DFT (PBE) predicts that a (100)-oriented film of TiSi (titanium monosilicide) (t ≈ 10 Å, outermost Si atoms replaced with Al) has a workfunction of 3.1 eV.
DFT (PBEsol) gives a (001)-oriented IrCoSi2 surface in #4 (4.6 Å thick) (remark: doubtful: the k-mesh, or the interpolation on it, may be too coarse) a workfunction of 4.8 eV.
DFT (PBEsol) predicts that a (110)-oriented film of LaC2 (lanthanum dicarbide) (t ≈ 14 Å, outermost La atoms replaced with Y) has a workfunction of 2.9 eV.
r2SCAN+rVV10 gives the (001) surface plane of Fe (iron) in #225 (13.6 Å thick) (remark: doubtful) a workfunction of 5.1 eV. In the lab, Fe (Im-3m) shows a work function of 4.67 eV ((001) face).
DFT (r2SCAN) gives a (110)-oriented Ta2RuCo surface in #123 (8.5 Å thick) a workfunction of 4.5 eV.
DFT (PBE) predicts that the neutral C vacancy in a sheet of YCI (24-atom supercell) has a workfunction of 4.4 eV.
DFT (PBEsol) predicts that a (001)-oriented tetragonal tungsten disilicide surface in #139 (11.7 Å thick) has a workfunction of 4.5 eV. In the lab, WSi2 (I4/mmm) shows a work function of 4.62 eV.
DFT (r2SCAN) predicts that the (110) surface of Ti2ZnSn in Pmmm (4.7 Å film) has a workfunction of 4.6 eV.
DFT (PBEsol) predicts that the (110) surface of RhCuAl2 in P4/mmm (4.2 Å film) has a workfunction of 4.8 eV.
optB86b-vdW gives a sheet of GeSe2 in P-3m1 (4 layers) a workfunction of 5.7 eV.
PBE+D3(BJ) predicts that a free-standing 2D crystal of TaS2 (tantalum disulfide) in #166 (4 monolayers) has a workfunction of 5.1 eV. In the lab, TaS2 (P63/mmc) shows a work function of 5.6 eV.
DFT (PBEsol) gives a (100)-oriented ZrTi5N6 surface in #12 (12.8 Å thick) a workfunction of 3.1 eV.
DFT (LDA) gives a (101)-oriented YTi2Ga4 surface in #139 (12.5 Å thick) a workfunction of 4.7 eV.
DFT (PBEsol) gives a (110)-oriented RuGe surface in #221 (4.2 Å thick) (remark: doubtful) a workfunction of 4.8 eV.
DFT (PBEsol) predicts that a sheet of MnPTe3 has a workfunction of 4.4 eV.
optB88-vdW gives a (100)-oriented WGeSi surface in #107 (9.8 Å thick) a workfunction of 4.9 eV.
DFT (PBEsol) gives a free-standing 2D crystal of Ti2S2Se in #164 (2 monolayers) a workfunction of 4.7 eV.
DFT (LDA) gives a (101)-oriented Cu2Al3 surface in #139 (5.4 Å thick) a workfunction of 4.5 eV.
DFT (PBE) predicts that a (001)-oriented YIn2N3 surface in #71 (5.0 Å thick) has a workfunction of 4.9 eV.
DFT (PBE) predicts that a (110)-oriented film of ordered InTe0.5Se0.5 (slab thickness ca. 9 Å, Miller indices {100} in the underlying cubic lattice, Sc substitution at the outermost In positions) (remark: doubtful: the k-mesh, or the interpolation on it, may be too coarse) has a workfunction of 4.0 eV.
DFT (PBEsol) gives the (100) surface of Nb2CN in Imm2 (4.5 Å film) a workfunction of 3.6 eV.
DFT (PBE) gives the (100) surface of C49 TiSi2 in Cmcm (8.9 Å film) a workfunction of 4.5 eV. Measurements on TiSi2 (Fddd) find a work function of 3.95 eV.
r2SCAN+rVV10 gives a (100)-oriented Cu3Ti-type Cu3Sn surface (6.4 Å thick) a workfunction of 4.7 eV.
DFT (PBEsol) gives a (001)-oriented film of HfNi (t ≈ 8 Å, outermost Hf atoms replaced with Ti) a workfunction of 4.2 eV.
DFT (PBE) gives a (110) film of CoSi2 (about 9 Å thick, with Ti for the outermost Si) a workfunction of 4.3 eV.
DFT (PBEsol) predicts that a (010)-oriented CuAl3 surface in #12 (4.2 Å thick) has a workfunction of 4.4 eV.
PBE+D3 gives P replacing Te (site 5 of 6) in a sheet of BiSb3Te6 (sublattice concentration 1/12) (remark: doubtful) a workfunction of 4.8 eV.
DFT (PBEsol) predicts that the (11-20) surface of ZrNbC2 in R-3m (8.0 Å film) has a workfunction of 3.6 eV.
DFT (r2SCAN) predicts that the (010) surface plane of CoTe2 (cobalt ditelluride) in #58 (12.4 Å thick) has a workfunction of 4.8 eV.
DFT (PBE) predicts that a (11-20)-oriented CoPtSi4 surface in #166 (5.9 Å thick) has a workfunction of 4.9 eV.
DFT (PBE) gives the (100) surface of ZrSiSe in P4/nmm (9.0 Å film) a workfunction of 4.6 eV.
DFT (PBEsol) predicts that W substituting for Ta in a sheet of Ta2PdS6 (16.7% W) has a workfunction of 5.4 eV.